First-principles data

| compound | space group | system | theory | remark | result | lab value |
|---|---|---|---|---|---|---|
| Pb2BiTaO6 | P4/mmm | pressure: 4 GPa | r2SCAN | - | volume 15 Å³/atom | - |
| MoVS4 | R3m | - | LDA | doubtful: the smearing may have much effect on the result | largest spin moment on one atom 0.000 μB | - |
| RuSb4 | C222_1 | - | r2SCAN | - | volume 26 Å³/atom | - |
| GeS2 | P4_2/nmc | pressure: 3 GPa | PBEsol+D3(BJ) | - | volume 19 Å³/atom | GeS2 (I-42d) at ambient pressure: volume 22.88 Å³/atom (diffraction) |
| HfTeF2 | Pmmn | - | PBEsol | - | median energy of the optical transitions 3.731 eV | - |
| PbGe7 | P-4m2 | - | r2SCAN | - | elastic constant C33 102.4 GPa; elastic constant C44 47.80 GPa; Poisson's ratio (Hill average) 0.229; longitudinal speed of sound in a polycrystal 4.397 km/s; transverse speed of sound in a polycrystal 2.608 km/s; elastic Debye temperature 294.5 K | - |
| MgIrRuMnC | Pmmm | - | r2SCAN+rVV10 | not the ground state | formation energy -0.1 eV/atom | - |
| SrCaAu2Sn2 | P-3m1 | - | OFR2 | - | volume 25 Å³/atom | - |